Simulation summary

Compound	Space group	Case	Functional	Remark	Result	experiment
half-Heusler IrMnSb	-	under biaxial strain of +2.25% in the (111) plane	MACE-MPA-0 (machine-learned potential)	-	energy difference ΔE with respect to the unstrained lattice 12.41 meV/atom; avg. in-plane stress (+ = tension) 4.541 GPa	-
La3Ti2N3O4	I-4m2	-	DFT-PBE	-	volume 13.6 Å³/atom	-
Sc2In2AlN5	I4mm	-	DFT-PBE	-	E_f -0.78 eV per atom	-
CoAuSn8	C222	-3% uniaxial strain along [100]	DFT-PBEsol	-	volume 22.9 Å³/atom	-
Mg2Ni3P	R-3m	uniaxial strain ∥ [0001]: +1.5%	PW91	-	D(E) averaged from about 0.2 eV below to about 0.2 eV above E_F 0.516 states/eV per atom	-
Co	Fm-3m	spins ferromagnetic	WC	-	net magnetization 1.64 μB/atom	Co (fcc, Fm-3m): saturation moment per atom = 1.7 μB (approximate value)
CaCu2O2	I41/amd	+2% biaxial strain in the (001) plane	DFT-PBE	-	energy difference ΔE with respect to the unstrained lattice 1.294 meV/atom	-
CuZnO2	P4/nmm	-	rev-vdW-DF2	doubtful	D(E) averaged from about 0.2 eV below to about 0.2 eV above E_F 0.273 states/eV per atom	-
scandium niobate	Cmmm	-	DFT-PBE	-	volume 12.1 Å³/atom	-
In2AlGaO6	R3	under biaxial strain of -1% in the (0001) plane	DFT-PBEsol	-	strain along the (0001) plane normal 0.830 %	-
CoNiO2	P2/m	under biaxial strain of -1.2% in the (001) plane	DFT (LDA)	-	longest Co–neighbour distance in the first coordination sphere 2.071 Å; strain along the (001) plane normal 1.101 %	-
InGaAlAs3	Imm2	-	MS2	-	directionally averaged hole effective mass (harmonic mean) 0.149 m_e	-
VAg3	Pm-3m	-1% uniaxial strain along [111]	MACE-MPA-0 (machine-learned potential)	-	energy difference ΔE with respect to the unstrained lattice 0.545 meV/atom; tension-positive uniaxial stress -0.993 GPa	-
K4CdAsP	R3m	-	r²SCAN+D3(BJ)	-	volume 36.2 Å³/atom	-
rock salt titanium mononitride	Fm-3m	-	DFT (LDA)	-	volume 9.1 Å³/atom	volume = 9.49 Å³/atom (diffraction)
Zn2SeTe	R-3m	-	DFT-PBE	-	calculated bandgap energy 0.00 eV	ZnSe0.5Te0.5 (alloy, F-43m): band gap = 2.12 eV
Co2Pd	P-6m2	-	DFT-PBE	-	net magnetization 1.28 μB/atom	-
HfSSe	P2/m	-	r²SCAN+D3(BJ)	-	E_f -1.72 eV per atom	-
HfZr2TiSe8	P-4m2	-	DFT-r2SCAN	-	volume 23.4 Å³/atom	-
ilmenite-type MgSnO3	R-3	-	HSE06@PBE	-	calculated direct gap E_g,dir 4.587 eV	-
Cd2SSe	P-4m2	under biaxial strain of +1.5% in the (001) plane	vdW-DF-cx	-	lowest q = 0 optical phonon frequency ν_opt (minus sign if imaginary) 40.77 cm-1	-
SnWO5	Cm	-	mBJ	-	calculated direct gap E_g,dir 3.085 eV	-
CrMn3O8	C2/m	uniaxial strain ∥ [001]: +0.8%	DFT-PBE	-	longest Cr–neighbour distance in the first coordination sphere 1.905 Å; mean transverse strain ε_trans -0.348 %	-
LaSbSc2O6	R32	-	CHGNet 0.3.0 (machine-learned potential)	-	volume 13.2 Å³/atom	-